Simulation summary

[PET-OMAD-S (machine-learned potential)] Sr5CaAg4Zn2 in C2/m: transverse elastic wave velocity in the polycrystal = 1.825 km s⁻¹, θD from elastic constants = 200.2 K
[PET-OMat-S (machine-learned potential)] Mg2Hg4Se5S in Cm: transverse elastic wave velocity in the polycrystal = 1.568 km s⁻¹, θD from elastic constants = 171.3 K
[PBEsol] Ta4TiCN4 in P3m1: transverse elastic wave velocity in the polycrystal = 3.917 km s⁻¹, θD from elastic constants = 589.2 K
[PBEsol] SrPb3Ga4O10 in P1: transverse elastic wave velocity in the polycrystal = 2.353 km s⁻¹, θD from elastic constants = 330.6 K
[PET-OMat-S (machine-learned potential)] La2Ga2Te3Se in Pm: transverse elastic wave velocity in the polycrystal = 2.176 km s⁻¹, θD from elastic constants = 235.2 K
[LDA] La4Sb3As in Pm-3m: transverse elastic wave velocity in the polycrystal = 2.313 km s⁻¹, θD from elastic constants = 242.3 K
[PET-MAD-S 1.6 (machine-learned potential)] HfCu3Se3S in R3m: transverse elastic wave velocity in the polycrystal = 1.715 km s⁻¹, θD from elastic constants = 201.2 K
[PET-OMat-S (machine-learned potential)] HfTi3Ga4Sb4 in I4mm: transverse elastic wave velocity in the polycrystal = 2.250 km s⁻¹, θD from elastic constants = 275.5 K
[GFN1-xTB (tight binding)] In4AsP3 in Pm-3m: transverse elastic wave velocity in the polycrystal = 2.594 km s⁻¹, θD from elastic constants = 318.8 K
[PBEsol] PtNiCu2 in I4/mmm: transverse elastic wave velocity in the polycrystal = 2.171 km s⁻¹, θD from elastic constants = 317.4 K
[PBEsol] CsRb2Ir3S6 in Cm: transverse elastic wave velocity in the polycrystal = 2.412 km s⁻¹, θD from elastic constants = 289.5 K
[PBEsol] K3RbTl4S4 in P3m1: transverse elastic wave velocity in the polycrystal = 1.292 km s⁻¹, θD from elastic constants = 135.9 K
[MACE-MPA-0 (machine-learned potential)] Mg2Zn2Se3Te in Cm: transverse elastic wave velocity in the polycrystal = 2.052 km s⁻¹, θD from elastic constants = 227.7 K
[PBEsol] Nb3Cr in Immm: transverse elastic wave velocity in the polycrystal = 1.642 km s⁻¹, θD from elastic constants = 221.0 K
[MACE-MPA-0 (machine-learned potential)] Ca2NiAuIn4 in Amm2: transverse elastic wave velocity in the polycrystal = 1.821 km s⁻¹, θD from elastic constants = 212.1 K
[PBEsol] Zr4FeNi in P4/mmm: transverse elastic wave velocity in the polycrystal = 2.354 km s⁻¹, θD from elastic constants = 302.4 K; vs lab value: Zr2Ni0.5Fe0.5 (alloy, I4/mcm): Debye temperature = 232 K (calorimetric, T^3 term of low-temperature heat capacity in 9 T)
[HSE06] Ca5Se4Te in Immm: transverse elastic wave velocity in the polycrystal = 2.883 km s⁻¹, θD from elastic constants = 314.9 K
[PET-OMAD-S (machine-learned potential)] Y3ScS4 in Pm-3m: transverse elastic wave velocity in the polycrystal = 3.058 km s⁻¹, θD from elastic constants = 377.6 K
[PBEsol] TlAuI2 in C2/m: transverse elastic wave velocity in the polycrystal = 0.785 km s⁻¹, θD from elastic constants = 77.17 K
[PBEsol] FeCo2PtN in P4/mmm: transverse elastic wave velocity in the polycrystal = 3.204 km s⁻¹, θD from elastic constants = 483.6 K
[PET-OMat-S (machine-learned potential)] Sr4Mg2SbAs3 in Cm: transverse elastic wave velocity in the polycrystal = 2.394 km s⁻¹, θD from elastic constants = 252.5 K
[PBEsol] RbCsMgBr2Cl2 in I4mm: transverse elastic wave velocity in the polycrystal = 1.576 km s⁻¹, θD from elastic constants = 166.1 K
[PBEsol] Ga5P3As2 in R3m: transverse elastic wave velocity in the polycrystal = 3.241 km s⁻¹, θD from elastic constants = 387.3 K
[MACE-MPA-0 (machine-learned potential)] Hf3NiIr2Cu3Al3 in Imm2: transverse elastic wave velocity in the polycrystal = 1.759 km s⁻¹, θD from elastic constants = 239.8 K
[PBEsol] Ca3MgSe4 in Imm2: transverse elastic wave velocity in the polycrystal = 1.881 km s⁻¹, θD from elastic constants = 204.8 K
[PBEsol] Ga4In2N4SbP in Cm: transverse elastic wave velocity in the polycrystal = 2.794 km s⁻¹, θD from elastic constants = 369.7 K
[PET-OMat-S (machine-learned potential)] Hf3Zr2TiSn2 in Fmmm: transverse elastic wave velocity in the polycrystal = 1.726 km s⁻¹, θD from elastic constants = 208.6 K
[MACE-MPA-0 (machine-learned potential)] Sr2PbGeO4 in Pmm2 (remark: doubtful: it relaxed to a cell whose proportions differ from the given one's by over 8%): transverse elastic wave velocity in the polycrystal = 1.547 km s⁻¹, θD from elastic constants = 182.4 K
[PET-OMat-S (machine-learned potential)] Pd5PtCu2 in I4/mmm: transverse elastic wave velocity in the polycrystal = 2.086 km s⁻¹, θD from elastic constants = 286.9 K
[PET-OMAD-S (machine-learned potential)] BeMgCd2Te4 in Cm: transverse elastic wave velocity in the polycrystal = 1.735 km s⁻¹, θD from elastic constants = 185.2 K
[SOGGA] TaAg2 in Cmcm: transverse elastic wave velocity in the polycrystal = 1.986 km s⁻¹, θD from elastic constants = 260.8 K
[LDA] SrPb3S4 in Pm-3m: transverse elastic wave velocity in the polycrystal = 2.196 km s⁻¹, θD from elastic constants = 248.9 K